DFT results

| formula | symmetry | theory | volume per atom [Å³ per atom] | experiment |
|---|---|---|---|---|
| GeTe | P212121 | rev-vdW-DF2 | 30 | GeTe (Fm-3m): volume 27.16 Å³/atom (diffraction) |